Calculated properties

| Formula | Space group | System | Theory | Result | experiment |
|---|---|---|---|---|---|
| β-elemental tantalum | #136 | - | PET-OMAD-S (machine-learned potential) | volume 18.0 Å³ per atom | Ta (P-421m): volume 18.41 Å³/atom (diffraction) |
| In₂Al₃P₃As₂ | #160 | biaxially strained by +0.8% in the (0001) plane | PET-OMAD-S (machine-learned potential) | energy relative to the unstrained cell 1.353 meV/atom; mean in-plane stress, positive in tension 1.148 GPa | - |
| alpha-nickel sulphide | - | biaxially strained by +2% in the (0001) plane | rSCAN | volume 13.4 Å³ per atom | unstrained NiS (P63/mmc): volume 13.60 Å³/atom (diffraction) |
| zinc-blende ZnS | #216 | biaxially strained by -0.5% in the (111) plane | MS2 | volume 19.4 Å³ per atom | unstrained ZnS (F-43m): volume 20.51 Å³/atom (diffraction) |